Compound	Space group	Case	Theory	Remark	Result	expt.
In	Im-3m	(001) surface, 11.2 Å film	r²SCAN+D4	doubtful: the k-mesh, or the interpolation on it, may be too coarse	density of states N(E) averaged over approximately E<sub>F</sub> ± 0.2 eV 0.473 states/eV per atom	-
SnCuAg<sub>2</sub>(100) surface	Pmn2<sub>1</sub>	6.9 Å film	GGA-PBEsol	-	density of states N(E) averaged over approximately E<sub>F</sub> ± 0.2 eV 0.323 states/eV per atom	-
D0a Ni<sub>3</sub>Nb(100) surface	-	8.4 Å film	WC	-	density of states N(E) averaged over approximately E<sub>F</sub> ± 0.2 eV 0.750 states/eV per atom	-
Ni<sub>2</sub>LaNaO<sub>4</sub>(010) surface	Amm2	3.6 Å film	GGA-PBE	-	density of states N(E) averaged over approximately E<sub>F</sub> ± 0.2 eV 0.308 states/eV per atom; spin polarization near E<sub>F</sub> -3.87 %; maximum spin magnetic moment on a single atom 0.230 Bohr magnetons	-
epsilon-Ti<sub>2</sub>N	P4<sub>2</sub>/mnm	-	GGA-PBE	-	density of states N(E) averaged over approximately E<sub>F</sub> ± 0.2 eV 0.501 states/eV per atom	-
SnCuO2	P4mm	sheet, 1 layer	PBE+U+D3	doubtful	density of states N(E) averaged over approximately E<sub>F</sub> ± 0.2 eV 0.230 states/eV per atom	-
ordered Nb<sub>0.5</sub>Ta<sub>0.5</sub>C	P4/mmm	-	GGA-PBE	-	density of states N(E) averaged over approximately E<sub>F</sub> ± 0.2 eV 0.345 states/eV per atom; mean carrier speed at the Fermi energy 8.487 10⁵ m/s	-
Mo<sub>2</sub>Ta(100) surface	Fmmm	4.8 Å film	GGA-PBEsol	-	density of states N(E) averaged over approximately E<sub>F</sub> ± 0.2 eV 1.496 states/eV per atom	-
Heusler SnFeRu<sub>2</sub>	-	-	GGA-PBEsol	-	density of states N(E) averaged over approximately E<sub>F</sub> ± 0.2 eV 0.609 states/eV per atom; mean carrier speed at the Fermi energy 3.565 10⁵ m/s; spin polarization near E<sub>F</sub> 53.17 %; maximum spin magnetic moment on a single atom 3.069 Bohr magnetons	ordered moment 3.16 μB (for Fe, 15 K, neutron powder diffraction)
SnAgLi<sub>2</sub>(110) surface	Fm-3m	6.7 Å film	LDA	doubtful	density of states N(E) averaged over approximately E<sub>F</sub> ± 0.2 eV 0.395 states/eV per atom	-
WNbS<sub>2</sub>Se<sub>2</sub>	Cm	-	r²SCAN+D3(BJ)-ATM	-	density of states N(E) averaged over approximately E<sub>F</sub> ± 0.2 eV 0.454 states/eV per atom	-
HfSi	P63/mmc	(11-20) surface, 13.1 Å film	GGA-PBEsol	-	density of states N(E) averaged over approximately E<sub>F</sub> ± 0.2 eV 0.401 states/eV per atom	-
Rb<sub>2</sub>SbCl<sub>6</sub>	-	(111)-oriented film, about 12 Å thick, with Na for the outermost Rb	WC	-	density of states N(E) averaged over approximately E<sub>F</sub> ± 0.2 eV 0.368 states/eV per atom	-
Hf2CN	R-3m	(10-10) surface, 5.5 Å film	GGA-PBEsol	-	density of states N(E) averaged over approximately E<sub>F</sub> ± 0.2 eV 0.483 states/eV per atom	-
MoWN	I-4m2	-	LDA	-	density of states N(E) averaged over approximately E<sub>F</sub> ± 0.2 eV 0.653 states/eV per atom	-
simple cubic Ge	Pm-3m	(111) surface, 4.6 Å film	GGA-PBEsol	doubtful	density of states N(E) averaged over approximately E<sub>F</sub> ± 0.2 eV 0.434 states/eV per atom	-
hcp Ru	P63/mmc	(0001) surface, 10.7 Å film	r²SCAN	-	density of states N(E) averaged over approximately E<sub>F</sub> ± 0.2 eV 1.153 states/eV per atom	-
MoW<sub>2</sub>Ta	Cmm2	-	GGA-PBEsol	-	density of states N(E) averaged over approximately E<sub>F</sub> ± 0.2 eV 0.388 states/eV per atom; mean carrier speed at the Fermi energy 7.375 10⁵ m/s; G<sub>Hill</sub> 128.3 GPa; E<sub>Hill</sub> 334.5 GPa; Poisson's ratio (Voigt–Reuss–Hill average) 0.304; longitudinal wave velocity of the polycrystalline aggregate 5.221 km s⁻¹	-
ScHf4N5	I4/m	(001) surface, 9.0 Å film	GGA-PBE	-	density of states N(E) averaged over approximately E<sub>F</sub> ± 0.2 eV 0.309 states/eV per atom	-
NiPtGe<sub>2</sub>(010) surface	P2<sub>1</sub>/m	3.6 Å film	GGA-PBE	-	density of states N(E) averaged over approximately E<sub>F</sub> ± 0.2 eV 0.557 states/eV per atom	-
MnP-type IrSi(100) surface	Pnma	11.1 Å film	GGA-PBE	-	density of states N(E) averaged over approximately E<sub>F</sub> ± 0.2 eV 0.636 states/eV per atom	-
AlMnGe	-	(001)-oriented film, about 12 Å thick	GGA-PBE	-	density of states N(E) averaged over approximately E<sub>F</sub> ± 0.2 eV 0.474 states/eV per atom; spin polarization near E<sub>F</sub> 1.45 %; maximum spin magnetic moment on a single atom 2.035 Bohr magnetons	-
C11b WSi<sub>2</sub>(101) surface	-	6.0 Å film	GGA-PBE	-	density of states N(E) averaged over approximately E<sub>F</sub> ± 0.2 eV 0.657 states/eV per atom	-
PbMg(001) surface	Pmma	21.4 Å film	GGA-PBE	-	density of states N(E) averaged over approximately E<sub>F</sub> ± 0.2 eV 0.421 states/eV per atom	-